Computed values

Q: What does DFT (r2SCAN) give for rhombohedral PaYBa<sub>2</sub>O<sub>6</sub> (space group R-3)?
A: The ΔH<sub>f</sub> is -3.64 eV atom⁻¹.

Task: estimate the DFT (r2SCAN) result for orthorhombic CuLa<sub>2</sub>CsSe<sub>4</sub> (space group Cmcm).
Answer: ion-clamped dielectric constant 6.16, lowest optical phonon frequency at Γ 34 cm^-1 and highest zone-centre phonon wavenumber with the longitudinal-optical (LO) correction 214 cm^-1

Task: estimate the DFT (r2SCAN) result for TlZnMoO4(OH) (space group P31).
Answer: r2SCAN electronic dielectric constant 3.57

Task: estimate the DFT (r2SCAN) result for orthorhombic CdHgPtCs<sub>2</sub> (space group Immm).
Answer: ΔH<sub>f</sub> -0.23 eV atom⁻¹

Experiment gives Mn2BaP2 (I4/mmm) a volume of 21.29 Å³/atom (diffraction).
Task: estimate the r²SCAN+rVV10 result for tetragonal Mn<sub>2</sub>BaP<sub>2</sub> (space group I4/mmm).
Answer: volume 20.9 Å3/atom

As measured, CuTe2Br (P21/c) has an optical gap of 1.2 eV (single crystal, 298 K, spectral reflectance).
Q: What does HSE06+D3 give for CuTe2Br (space group P21/c)?
A: The calculated smallest direct band-gap energy E<sub>g</sub>,dir is 1.55 eV, the density is 6.17 g cm⁻³ and the decomposition energy (negative if stable) is -28 meV/atom.

Q: What does DFT (r2SCAN) give for orthorhombic TiP<sub>2</sub>S<sub>6</sub> (space group Fdd2)?
A: The density is 2.12 g cm⁻³, the decomposition energy (negative if stable) is -49 meV/atom and the cohesive energy (E<sub>coh</sub>) is 3.94 eV atom⁻¹.

Task: estimate the PBEsol, from the optical spectrum result for SrCa2Hg2 (space group I4/mmm) (wavelength: 532, thickness: 10).
Answer: plasma frequency ω<sub>p</sub> of the free electrons 4.14 eV

Task: estimate the DFT (PBEsol) result for hexagonal CdCuLa (space group P-62m).
Answer: G 21 GPa and Young's modulus 57 GPa

Q: What does PBEsol, Reuss's bound at 300 K give for tetragonal zinc aluminum sulfide (space group I-42m)?
A: The PBEsol Reuss bulk modulus K<sub>R</sub> at 300 K is 48 GPa.

Task: estimate the hybrid DFT (HSE06) result for orthorhombic PdCs<sub>2</sub>Sb<sub>2</sub> (space group Cmcm).
Answer: calculated VBM–CBM gap 1.25 eV

Q: What does derived from perturbation theory for the dielectric response (r²SCAN) give for rhombohedral InBiTe<sub>3</sub> (space group R3m)?
A: The largest principal refractive index is 3.69 and the mean Born effective charge Z* of indium is 2.69 e.

Task: estimate the r²SCAN+rVV10 result for tetragonal CdCs<sub>2</sub>I<sub>2</sub>Cl<sub>2</sub> (space group I4/mmm).
Answer: ΔH<sub>f</sub> -1.70 eV atom⁻¹

Q: What does DFT (r2SCAN) give for scheelite-type sodium technetate(VII) (remark: without LO-TO splitting)?
A: The highest-frequency Γ mode without LO–TO splitting is 941 cm^-1.

Q: What does DFT (r2SCAN) give for orthorhombic neodymium manganite (space group Pnma)?
A: The density is 6.97 g cm⁻³, the decomposition energy (negative if stable) is -56 meV/atom and the Fermi-level density of states is 0.10 per eV per atom.

Task: estimate the DFT (r2SCAN) result for rhombohedral ZrTlS<sub>2</sub> (space group R-3m).
Answer: ΔH<sub>f</sub> -1.36 eV atom⁻¹

Q: What does r²SCAN+rVV10 give for hexagonal ordered GeTe<sub>0.5</sub>Se<sub>0.5</sub> (space group P6<sub>3</sub>mc)?
A: The density is 5.62 g cm⁻³, the decomposition energy (negative if stable) is 14 meV/atom and the cohesive energy (E<sub>coh</sub>) is 3.47 eV atom⁻¹.

Task: estimate the DFT (PBEsol) result for GeNb3Se3 (space group P63/m).
Answer: volume 21.4 Å3/atom

Q: What does DFT (PBEsol) give for C15 Al<sub>2</sub>Sc (space group Fd-3m)?
A: The volume is 17.8 Å3/atom.

Q: What does DFT (r2SCAN) give for Cs2LiBiO4 (space group P21/m)?
A: The calculated VBM–CBM gap is 2.37 eV.

Q: What does r²SCAN+rVV10 give for cubic HgGe<sub>3</sub>Te<sub>4</sub> (space group Pm-3m)?
A: The width of the photon-energy interval showing hyperbolic behaviour is 0.00 eV, the metric chroma (C*) is 1, the L* value is 90, the CIE a* is 1, the b* value is 0.00 and the minimum plasma frequency over polarization directions is 2.13 eV.

Q: What does DFT (r2SCAN) give for orthorhombic LaCaNaTe<sub>3</sub> (space group Imm2)?
A: The ΔH<sub>f</sub> is -1.75 eV atom⁻¹.

Task: estimate the DFT (r2SCAN) result for hexagonal AlLa<sub>7</sub> (space group P-6m2).
Answer: volume 33.5 Å3/atom

In experiments on SbSeI (Pnma), the formation enthalpy is -22.3 kcal/mol (vapour pressure measurement).
Task: estimate the PBE+D3 result for SbSeI (space group Pnma).
Answer: ΔH<sub>f</sub> -0.33 eV atom⁻¹

Q: What does DFT (r2SCAN) give for Ca2AlSi3 (space group Fmmm)?
A: The width of the photon-energy interval showing hyperbolic behaviour is 0.00 eV, the metric chroma (C*) is 24, the L* value is 61, the CIE a* is 23, the b* value is -8 and the minimum plasma frequency over polarization directions is 2.89 eV.

Q: What does r²SCAN+rVV10 give for KScSeS (space group R-3m)?
A: The calculated VBM–CBM gap is 1.78 eV.

Task: estimate the hybrid DFT (HSE06) result for tetragonal AlCuP<sub>4</sub> (space group P4<sub>1</sub>).
Answer: calculated smallest direct band-gap energy E<sub>g</sub>,dir 1.81 eV

As measured, Zn2(PO4)(OH) (P-1) has a volume of 10.82 Å³/atom (diffraction).
Task: estimate the DFT (r2SCAN) result for adamite-type zinc hydroxide phosphate.
Answer: volume 11.1 Å3/atom

Task: estimate the DFT (r2SCAN) result for cubic PtSr<sub>2</sub> (space group Fm-3m).
Answer: minimum plasma frequency over polarization directions 1.60 eV, solar absorptance of a flat surface 43 %, plasmonic quality factor −ε<sub>1</sub>/ε<sub>2</sub> at 633 nm 0.79, R at 633 nm 68 % and daylight transmittance at a film thickness of 10 nm 46 %

Task: estimate the DFT (PBEsol) result for perovskite-type InSc<sub>3</sub>B.
Answer: room-temperature resistivity 99.8 μΩ cm

Task: estimate the DFT (r2SCAN) result for orthorhombic OsTa (space group Pmma).
Answer: density 19.24 g cm⁻³, cohesive energy (E<sub>coh</sub>) 8.32 eV atom⁻¹ and Fermi-level density of states 0.84 per eV per atom

Task: estimate the r²SCAN+rVV10 result for orthorhombic thorium oxycarbonate (space group Pmm2).
Answer: static dielectric constant 10.1